Calculated properties

## Mo3WN4 (P-6m2), -0.8% uniaxial strain along [11-20]
DFT-PBEsol results
cell volume per atom: 9.9 Å3/atom

## tetragonal V2MnFeRu4 (No. 139)
r2SCAN+rVV10 results
cell volume per atom: 13.2 Å3/atom

## rhombohedral lithium niobate (No. 161)
MACE-MPA-0+D3(BJ) (machine-learned potential) results
cell volume per atom: 10.8 Å3/atom
experiment: volume = 10.62 Å³/atom (293 K, diffraction)

## orthorhombic ordered K0.5Li0.5CuBr2 (No. 23), +1% uniaxial strain along [010]
HISS results
cell volume per atom: 28.7 Å3/atom

## monoclinic AcCuF6 (No. 12), at 10 GPa
DFT-r2SCAN results
cell volume per atom: 11.7 Å3/atom

## rhombohedral In3Al4As7 (No. 160)
SOGGA11 results
cell volume per atom: 25.2 Å3/atom

## triclinic ordered ZnSn0.5Si0.5AsP (No. 1)
DFT-HSE06 results
cell volume per atom: 22.2 Å3/atom

## rhombohedral SrRh2Zn (No. 166)
DFT-PBEsol results
cell volume per atom: 21.7 Å3/atom